scandium palladium arsenide ScPdAs (P6$_3$mc, #186) by DFT (r2SCAN) -> mean Bader basin volume (Sc) 11.1 Å³, mean Bader basin volume (Pd) 20.2 Å³, mean Bader basin volume (As) 21.8 Å³
yttrium rhodium indium germanide Y$_3$RhIn$_3$Ge$_2$ (P-62m, #189) by DFT (r2SCAN) -> states at the Fermi level per eV per atom of its element (Y 4d) 0.44, states at the Fermi level per eV per atom of its element (Rh 4d) 0.21, states at the Fermi level per eV per atom of its element (In 5s) 0.012, states at the Fermi level per eV per atom of its element (In 5p) 0.14, states at the Fermi level per eV per atom of its element (Ge 4s) 0.015, states at the Fermi level per eV per atom of its element (Ge 4p) 0.068
cesium thallium nickel iodide CsTlNiI$_4$ (P2$_1$/m, #11) by r²SCAN+U+rVV10 -> electrons per atom (filled shells, Cs 5p) 6.0, band centre from the valence band top (filled shells, Cs 5p) -7.52 eV, electrons per atom (filled shells, Tl 6s) 2.0, band centre from the valence band top (filled shells, Tl 6s) -3.86 eV, electrons per atom (filled shells, Tl 6p) 0.9, electrons per atom (filled shells, Ni 3d) 8.4
LiOH (P4/nmm, #129) by r²SCAN+rVV10 -> field gradient Vzz (Li) 0.086 ×10²¹ V/m², field gradient's asymmetry (Li) 0.00, quadrupole coupling size (Li) 0.083 MHz, highest NQR line (Li) 0.042 MHz, field gradient Vzz (O) 13.7 ×10²¹ V/m², field gradient's asymmetry (O) 0.00
Pd4Au3 (Immm) by DFT (r2SCAN) -> electrons per atom (filled shells, Pd 4d) 9.4, band centre from the Fermi level (filled shells, Pd 4d) -2.04 eV, electrons per atom (filled shells, Au 5d) 9.7, band centre from the Fermi level (filled shells, Au 5d) -3.88 eV
RbPbFeBr5 (C2/c) by hybrid DFT (HSE06) -> sizes of the largest moments within atomic spheres (Fe) 3.56 μB
magnesium mercury bromide Mg$_5$HgBr$_{12}$ (C2/m, #12) by r²SCAN+rVV10 -> mean Bader basin volume (Mg) 5.9 Å³, mean Bader basin volume (Hg) 20.5 Å³, mean Bader basin volume (Br) 36.3 Å³
barium lanthanum osmium oxide Ba$_2$LaOsO$_6$ (Fm-3m, #225) by DFT (r2SCAN) -> energy above hull 6 meV/atom, cohesive energy 5.99 eV/atom, density 7.30 g/cm³, formation energy with spin-orbit coupling -2.673 eV/atom
ZnCa$_2$SbP (P2$_1$/m, #11) by r²SCAN+rVV10 -> electron density of states mass 2.0 m_e, effective density of conduction states at 300 K 7.3e+19 per cm³, distance to the next conduction band 0.00 eV, hole mass 0.23 m_e, hole density of states mass 0.35 m_e, effective density of valence states at 300 K 5.2e+18 per cm³
intermetallic Ca$_2$Zn$_{17}$ (R-3m, #166) by DFT (r2SCAN) -> interband ε2 (0.5 eV) 160, interband ε2 (0.75 eV) 83, interband ε2 (1 eV) 41, interband ε2 (1.25 eV) 27, interband ε2 (1.5 eV) 28, interband ε2 (2 eV) 30
monoclinic SnLiRbSe2 (C2/m) by r²SCAN+rVV10 -> distance to the next valence band 0.39 eV
Mg30ZnVO32 (P4/mmm) by r²SCAN+U -> calculated band gap 2.5 eV
intermetallic SrMg$_2$Ag$_3$ (P6/mmm, #191) by DFT (r2SCAN) -> nearest neighbours (Mg–Ag) 2.81 Å, nearest neighbours (Sr–Mg) 3.44 Å
rubidium sodium yttrium fluoride RbNaYF$_5$ (C2/c, #15) by hybrid DFT (HSE06) -> calculated band gap 8.4 eV
barium neptunium sulfide BaNp$_2$S$_4$ (Cmcm, #63) by r²SCAN+rVV10 -> band centre from the Fermi level (filled shells, S 3p) -3.34 eV
intermetallic Ce$_2$MgNi$_2$ (P4/mbm, #127) by DFT (r2SCAN) -> absorption of a small sphere in water (400 to 700 nm) 14 μm²/μm³, absorption of a small sphere in water (700 to 1350 nm) 5.2 μm²/μm³
intermetallic MgIn (C2/m, #12) by DFT (r2SCAN) -> absorption of a small sphere in water (400 to 700 nm) 5.1 μm²/μm³, absorption of a small sphere in water (700 to 1350 nm) 2.0 μm²/μm³
barium calcium titanium oxide Ba$_4$CaTi$_5$O$_{15}$ (P4/mmm, #123) by DFT (r2SCAN) -> electron density of states mass 2.1 m_e, effective density of conduction states at 300 K 7.8e+19 per cm³, distance to the next conduction band 0.01 eV, hole mass 2.4 m_e, hole density of states mass 4.8 m_e, effective density of valence states at 300 K 2.6e+20 per cm³
SrLiSbS$_3$ (P2$_1$/c, #14), 121Sb Mössbauer parameters by DFT (r2SCAN) -> isomer shift against InSb (Sb) -3.89 mm/s, quadrupole coupling (Sb) 10.43 mm/s, field gradient Vzz (Sb) -23.8 ×10²¹ V/m², field gradient's asymmetry (Sb) 0.34
intermetallic Sc$_2$Hf$_2$Ag (I4/mmm, #139) by DFT (r2SCAN) -> hydrostatic bulk modulus 81.3 GPa
iron aluminum oxide FeAlO$_3$ (Pnma, #62) by r²SCAN+U -> volume 9 Å³/atom; vs lab value: FeAlO3 (Pna21): volume 9.82 Å³/atom (30 K, diffraction)
intermetallic NiRh$_6$Ir$_5$ (Cmmm, #65) by DFT (r2SCAN) -> calculated band gap 0.0 eV
NiLi$_4$SeO$_6$ (C2, #5) by r²SCAN+U -> energy of formation -1.7 eV/atom
cubic Cu$_3$B$_7$O$_{13}$Cl boracite by r²SCAN+U -> largest spin moment within a sphere 0.77 μB, mean spin splitting in the top 1 eV of filled states 0.004 eV, mean spin splitting in the bottom 1 eV of empty states 0.00 eV, best other order less best altermagnet 1.7 meV per magnetic atom
Nb$_{10}$Si$_6$C (P-31m, #162) by DFT (r2SCAN) -> resistivity times mean free path along worst axis 17.0 ×10⁻¹⁶ Ω m²
manganese rhodium sulfide MnRh$_5$S (P4/mmm, #123) by DFT (r2SCAN) -> mean Bader charge (Mn) 0.95 e, mean Bader charge (Rh) -0.11 e, mean Bader charge (S) -0.41 e
hafnium phosphide HfP$_2$ (I4/mcm, #140) by DFT (r2SCAN) -> interband ε2 (3 eV) 16, interband ε2 (5 eV) 15
intermetallic GaAl (P-1, #2) by DFT (r2SCAN) -> elastic constant (C44) 14.8 GPa, elastic constant (C55) 13.6 GPa, elastic constant (C66) 15.1 GPa, elastic constant (C14) 2.1 GPa, elastic constant (C15) -0.3 GPa, elastic constant (C16) -0.2 GPa
Heusler GaCu$_2$Sc (Fm-3m, #225) by DFT (r2SCAN) -> unscreened plasma energy of free electrons 5.08 eV, lowest plasmon 14.47 eV, plasmonic quality −ε1/ε2 at 633 nm 0.01, sunlight absorbed by an opaque piece 47 %, daylight through a 10 nm film 29 %, mean interband ε2 from 800 to 2500 nm 17
intermetallic Pd$_4$Sn$_3$ (I4/mmm, #139) by DFT (r2SCAN) -> interband ε2 (3 eV) 8.7, interband ε2 (5 eV) 9.3
AgPd2Se3 (P-3m1) by DFT (r2SCAN) -> mean Bader charge (Ag) 0.36 e, mean Bader charge (Pd) 0.18 e, mean Bader charge (Se) -0.24 e
YScB$_2$O$_6$ (R-3, #148) by DFT (r2SCAN) -> electron density of states mass 3.9 m_e, effective density of conduction states at 300 K 1.9e+20 per cm³, distance to the next conduction band 0.32 eV, hole mass 2.2 m_e, hole density of states mass 5.5 m_e, effective density of valence states at 300 K 3.3e+20 per cm³